Simulation summary

crystal & space group & system & theory & remark & result & expt. \\
\hline
Ra4SbP3H4 & R3m & - & HSE06 & doubtful: it includes the strain energy of another functional's geometry & E$_{form}$ -0.69 eV atom⁻¹ & - \\
Pt$_{3}$Pd$_{6}$TlCd$_{2}$ & C2/m & - & optB88-vdW & doubtful: it includes the strain energy of another functional's geometry & E$_{form}$ -0.16 eV atom⁻¹ & - \\
BaCu$_{2}$HfS$_{4}$ & I222 & +2.4% strain along the [100] axis, no transverse cell relaxation & GW (G0W0@r2SCAN) & - & calculated bandgap energy 2.22 eV & - \\
Cs$_{2}$H$_{2}$SSe & Pm & - & rSCAN & - & hole effective mass (harmonic mean over directions) 1.093 m_0 & - \\
Cs$_{3}$La$_{2}$ScS$_{6}$ & Cm & - & PET-MAD-S 1.6+D3(BJ) (machine-learned potential) & - & modulus of rigidity (Hill average) 20.37 GPa; Young's modulus E in the Hill approximation 52.64 GPa; frequency of the highest optical mode at Γ in the computed cell 265.7 cm⁻¹; CsScS$_{2}$–CsLaS$_{2}$ mixing energy (R3m endmembers as reference) 23.28 meV/atom; Poisson's ratio from the Hill-averaged bulk and shear moduli 0.292; longitudinal acoustic velocity (polycrystalline average) 4.044 km s⁻¹ & - \\
RbCdYBr$_{6}$ & P312 & - & LDA & doubtful: it includes the strain energy of another functional's geometry & E$_{form}$ -1.77 eV atom⁻¹ & - \\
Ag$_{3}$As$_{11}$ & Cm & biaxially strained by -2% in the (001) plane & r2SCAN & - & average volume per atom 24.4 Å^3/atom & - \\
AgAl$_{3}$As$_{2}$Te$_{2}$ & P$\bar{4}$m2 & +1.6% (100) biaxial strain, out-of-plane dimension fixed & DD-RSH-CAM & - & calculated direct band gap 1.680 eV & - \\
InGeSb2 & R-3m & - & HSE06 & - & minimum optical phonon frequency ω$_{min}$ at the Γ point (imaginary modes negative) 80.29 cm⁻¹ & - \\
Hf$_{2}$TiSiO$_{8}$ & I$\bar{4}$m2 & - & PET-OMat-S+D3(BJ) (machine-learned potential) & - & average volume per atom 11.5 Å^3/atom & - \\
MgBiO$_{3}$ & R$\bar{3}$ & biaxially strained by +2% in the (10$\bar{1}$0) plane & HISS & - & minimum optical phonon frequency ω$_{min}$ at the Γ point (imaginary modes negative) 95.97 cm⁻¹ & - \\
BaBO$_{3}$ & P1 & - & evGW0@r2SCAN & - & calculated direct band gap 6.622 eV & - \\
MgPt$_{6}$Sn & P4/mmm & - & HSE03+SOC & - & average volume per atom 15.6 Å^3/atom & - \\
Au$_{2}$AgZn & Fm$\bar{3}$m & under an applied pressure of 16 GPa & LDA & - & calculated bandgap energy 0.00 eV & - \\
Mg4ZnS4Se & R3m & - & MACE-MPA-0 (machine-learned potential) & - & E$_{form}$ -1.27 eV atom⁻¹ & - \\
PtAl$_{3}$ & Pm$\bar{3}$m & - & mBEEF & - & average volume per atom 14.7 Å^3/atom & - \\
cubic GaSb & - & sheared by +4.5% between the [110] and [001] axes & r2SCAN & - & average nearest-neighbor distance ⟨d$_{NN}$⟩ 2.631 Å; shortest bond length from Ga to its first coordination sphere 2.631 Å; maximum first-shell bond length around gallium 2.682 Å & - \\
Sr$_{3}$Al$_{2}$As$_{3}$P & C2 & -2.4% uniaxial strain parallel to [100] & r2SCANh & - & calculated bandgap energy 2.10 eV & - \\
B3 BeTe & - & +1.5% (111) biaxial strain, out-of-plane dimension fixed & r2SCAN & - & average nearest-neighbor distance ⟨d$_{NN}$⟩ 2.462 Å; shortest bond length from Te to its first coordination sphere 2.462 Å; maximum first-shell bond length around tellurium 2.482 Å & - \\
LaY$_{3}$O & P4/mmm & - & BEEF-vdW & - & calculated bandgap energy 0.00 eV & - \\
Mo$_{3}$Pb & Pm$\bar{3}$n & - & N12 & - & E$_{form}$ 0.39 eV atom⁻¹ & - \\
Sc$_{4}$AsSe$_{3}$ & Cmmm & - & r2SCAN & - & near-Fermi-level density of states (DOS, window half-width ≈ 0.2 eV) 0.486 states/eV per atom & - \\
β-Si$_{3}$N$_{4}$ & - & +1.5% (0001) biaxial strain, out-of-plane dimension fixed & HSE06 & - & calculated direct band gap 6.040 eV & unstrained Si3N4 (Fd-3m): band gap = 4.85 eV (powder, soft X-ray emission and absorption) \\
Ba2CN2BrI & Cm & at 6 GPa & r2SCAN & - & maximum first-shell bond length around bromine 3.290 Å; volumetric change -15.64 % & - \\